PBEsol+D3(BJ)+SOC predicts that a sheet of beta-GaSe (P63/mmc) (1 layer) has a computed band gap of 1.98 eV. Measurements on GaSe (P63/mmc) find a band gap of 3.5 eV (film, doped, 1 layer, 77 K, scanning tunnelling spectroscopy).
PBE gives a (010)-oriented Sr2CuO3 surface (#71) (film thickness 5.9 Å) a work function of 3.36 eV.
LAK gives a neutral missing Sb atom (site 2 of 2) in In4PSb3 (#25) (32-atom simulation cell, with respect to the elemental phases) (remark: doubtful: it includes the strain energy of another functional's geometry) a defect formation energy of 2.23 eV.
LDA predicts that a sheet of Ge2SSe (#6) (2-layer) (remark: doubtful) has an ionization energy of 4.99 eV. In the lab, Ge2SSe (alloy, Pnma) shows an ionisation energy of 5.6 eV (XPS).
PET-MAD-S 1.6 (machine-learned potential) gives SrTaNb2C6 (#8) a bulk modulus of 169 GPa.
HSE06@PBE predicts that a (11-20)-oriented wurtzite ZnSe surface (film thickness 4.0 Å) has a computed band gap of 3.75 eV. When bulk ZnSe (wurtzite, P63mc) is measured, the band gap is 2.8 eV (0 K, direct).
LDA gives Ti2Co3Al3 (#115) a density of states within about 0.4 eV of the Fermi level of 1.013 states/eV per atom.
revPBE+D3(BJ) gives a (110)-oriented SnSiO4 surface (#20) (film thickness 10.5 Å) an ionization energy of 8.44 eV.
PET-MAD-S 1.6 (machine-learned potential) predicts that Ta2AsP (#44) has an energy of formation of -0.82 eV/atom.
PBE predicts that neutral interstitial O in MnO (#166) (+4.5% biaxial strain in the (0001) plane, 32-atom supercell) has a net spin moment of the cell of 0.000 μB and a largest spin moment on one atom of 3.945 μB.
LDA predicts that a neutral missing N atom (site 8 of 8) in GeSi2N4 (#6) (28-atom host supercell) (remark: doubtful) has a net spin moment of the cell of 0.387 μB and a largest spin moment on one atom of 0.194 μB.
LDA gives the (100) surface of PbSn4Se5 (I4/mmm) (8.5 Å film) an electron affinity of 4.03 eV.